| compound | space group | case | method | remark | result | expt. |
|---|---|---|---|---|---|---|
| tetragonal intermetallic NiCu2Al3 | P4/mmm | - | LAK | - | electronic DOS in a window of about ±0.2 eV centered on the Fermi energy 0.188 states/eV per atom | - |
| rhombohedral GeBi2Te4 | R-3m | (10-10) biaxial strain, ε = +2% | vdW-DF-C09 | - | V/N 32 Å^3/atom | unstrained GeBi2Te4 (R-3m): volume 29.61 Å³/atom (diffraction) |
| orthorhombic intermetallic Rh5Cu2 | Immm | uniaxial [001] strain of +2.4%, laterally clamped | r²SCAN | - | mean nearest-neighbor separation 2.661 Å; d_min(Rh–first shell) 2.659 Å; longest center-to-vertex distance in the Rh coordination polyhedron 2.727 Å | - |
| tetragonal intermetallic Fe4CoPd2Ni | I4/mmm | (001) biaxial strain, ε = -1.2% | r²SCAN | - | V/N 12 Å^3/atom | - |
| Ba2PbWO6 | C2/m | - | optB88-vdW | - | E_f -2.7 eV per atom | - |
| monoclinic ordered Hf0.25Ti0.75Al2 | Cm | - | PET-OMat-S (machine-learned potential) | - | lowest zone-center optical phonon frequency (negative if imaginary) 115.1 cm-1 | - |
| hcp aluminum | - | -0.8% uniaxial strain parallel to [0001] | GGA-PBEsol | - | theoretical band gap 0.0 eV | unstrained Al (phase not stated): band gap 0 eV (a metal, no gap) |
| tetragonal intermetallic NbW2Re4 | I4mm | - | HSE | - | theoretical band gap 0.0 eV | - |
| trigonal Cu4Ni5Ge2Sb | P3m1 | - | MACE-MPA-0 (machine-learned potential) | doubtful: the cells may differ in a second way, such as a distortion that only some of them made, so their differences needn't come from the stated change | E_f -0.1 eV per atom | - |
| hexagonal ScBiIn2O6 (scandium bismuth indium oxide) | P-6m2 | - | r²SCAN | - | harmonic mean of the directional hole effective masses 1.826 m₀ | - |
| tetragonal intermetallic Al2Ni | I4/mcm | - | GGA-PBEsol | - | E_f -0.5 eV per atom | - |
| bct tin | I4/mmm | - | GGA-PBEsol | - | electronic DOS in a window of about ±0.2 eV centered on the Fermi energy 0.538 states/eV per atom; mean carrier speed at the Fermi energy 15.18 10⁵ m/s; G_VRH 14.21 GPa; aggregate Young's modulus Y (VRH) 39.23 GPa; C11 61.08 GPa; C12 47.13 GPa | Sn (tetragonal, I41/amd): shear modulus 20.4 GPa (polycrystal); Sn (β, I41/amd): Young's modulus 50 GPa (298 K) |
| tetragonal Ba2RuZnN (barium ruthenium zinc nitride) | P4/mmm | - | DFT-LDA | - | bulk modulus 71 GPa | - |
| orthorhombic CuCoSnTe4 (copper cobalt tin telluride) | Imma | - | r²SCAN | - | theoretical density 6.817 g/cm3; mean nearest-neighbor separation 2.639 Å; cell length a 8.010 Å; lattice constant b 8.020 Å; unit-cell parameter c 11.40 Å; average of the 4 shortest interatomic distances from the Te site 2.729 Å | - |
| rhombohedral intermetallic MgGdPd4In2 | R-3m | - | r²SCAN | - | electronic DOS in a window of about ±0.2 eV centered on the Fermi energy 0.366 states/eV per atom; spin polarization near E_F 4.68 %; maximum local spin moment 6.823 Bohr magnetons | - |
| trigonal CsGeBiBr6 | P312 | - | PET-OMAD-S (machine-learned potential) | - | lowest zone-center optical phonon frequency (negative if imaginary) 18.58 cm-1 | - |
| C24H22N2O4 | P-1 | at 1.5 GPa | rVV10 | - | theoretical band gap 1.3 eV | - |
| Ba2LaTaO6 | C2/m | +1% uniaxial strain along [100] | r²SCAN | - | V/N 16 Å^3/atom | - |
| hexagonal SrCoSb (strontium cobalt antimonide) | P63/mmc | using the SrPdSb cell parameters | rVV10 | - | electronic DOS in a window of about ±0.2 eV centered on the Fermi energy 1.699 states/eV per atom; spin polarization near E_F -71.78 %; maximum local spin moment 1.238 Bohr magnetons | - |
| Al2F3 | C2/m | - | PET-MAD-S 1.6 (machine-learned potential) | - | G_VRH 20.81 GPa; aggregate Young's modulus Y (VRH) 53.37 GPa; Poisson's ratio (Hill) 0.283; aggregate compressional wave velocity V_P 5.719 km/s; v_t (polycrystal) 3.147 km/s; elastic-constant Debye temperature T_D 401.9 K | - |
| tetragonal intermetallic SrAu2Al2 | P4/nmm | - | MACE-MPA-0 (machine-learned potential) | - | G_VRH 27.00 GPa; aggregate Young's modulus Y (VRH) 71.57 GPa; C11 115.7 GPa; C12 30.52 GPa; C13 57.03 GPa; C33 95.04 GPa | - |
| hexagonal iron(II) oxide | P63/mmc | parallel magnetic moments | HSE | doubtful: the run may have ended in a false, metastable or unconverged electronic or spin state | theoretical band gap 0.0 eV | - |
| Ag2PbSiO4 | I-4 | at 8 GPa | PBE0 | - | theoretical band gap 3.2 eV | - |
| trigonal Ag3AlGa2S6 (silver aluminum gallium sulfide) | P31c | uniaxial [11-20] strain of +2.4%, laterally clamped | GGA-PBEsol | - | strain energy per atom 3.360 meV/atom; σ (uniaxial, tension positive) 2.451 GPa | - |
| rhombohedral V5Ga2C3 (vanadium gallium carbide) | R-3m | - | r²SCAN | - | cell length a 2.919 Å; unit-cell parameter c 45.60 Å; theoretical density 6.367 g/cm3; mean nearest-neighbor separation 2.149 Å | - |
| tetragonal CaAg2Se4 (calcium silver selenide) | I41/a | at p = 2 GPa | r²SCAN | - | electronic DOS in a window of about ±0.4 eV centered on the Fermi energy 0.296 states/eV per atom | - |
| tetragonal ZrSnO4 (zirconium tin oxide) | I41md | - | HSE | - | cell length a 6.800 Å; unit-cell parameter c 6.463 Å; theoretical density 6.088 g/cm3; mean nearest-neighbor separation 2.069 Å | - |
| orthorhombic GdY3Cu2O8 (gadolinium yttrium copper oxide) | Amm2 | uniaxial [010] strain of +2%, laterally clamped | GGA-PBEsol | - | mean nearest-neighbor separation 2.110 Å; d_min(O–first shell) 1.933 Å; longest center-to-vertex distance in the O coordination polyhedron 2.264 Å | - |
| orthorhombic HfSnMgN (hafnium tin magnesium nitride) | Cmcm | - | DFT-LDA | doubtful: it includes the strain energy of another functional's geometry | E_f -0.3 eV per atom | - |
| trigonal Zr6C (zirconium carbide) | P-31m | - | r2SCAN+SOC | - | V/N 21 Å^3/atom | - |
| YSc4GaN6 | P2/m | +4.5% uniaxial strain along [100], other dimensions held | GGA-PBEsol | doubtful: the gap is so narrow that the bands may be inverted | m_e* 0.20 m₀ | - |
| hexagonal Mg2Y2O5 (magnesium yttrium oxide) | P63/mmc | - | mTASK | - | harmonic mean of the directional hole effective masses 1.551 m₀ | - |